Simulation summary

When cubic CuTe8V4 (space group F-43m) is calculated with PBEsol, the mean atomic volume is 24 A^3/atom. When trigonal HgSSeZn (space group P3m1) (-1.5% biaxial strain in the (10-10) plane) is calculated with PBEsol, the mean atomic volume is 24 A^3/atom. When tetragonal CrTi2 (space group I4/mmm) (-3% biaxial strain in the (001) plane) is calculated with PBEsol, the mean atomic volume is 14 A^3/atom. We ran PBEsol on orthorhombic Ga2In3P3Sb2 (space group Imm2) and found that its mean atomic volume is 27 A^3/atom. When hexagonal AuIn4La12Pd (space group P-62m) is calculated with PET-OMat-S (machine-learned potential), the mean atomic volume is 32 A^3/atom. We ran SevenNet-0 (machine-learned potential) on hexagonal Mo2Ru3Ti (space group P-6m2) and found that its mean atomic volume is 15 A^3/atom. When Zr2InN (space group P63/mmc) (-1% uniaxial strain along [0001]) is calculated with r²SCAN+SOC, the mean atomic volume is 17 A^3/atom. When monoclinic CH6N4O4 (space group P2_1/c) is calculated with r²SCAN+D4, the mean atomic volume is 9 A^3/atom. When CH6N4O4 (P21/c) is measured, the volume is 9.09 Å³/atom (296 K, diffraction).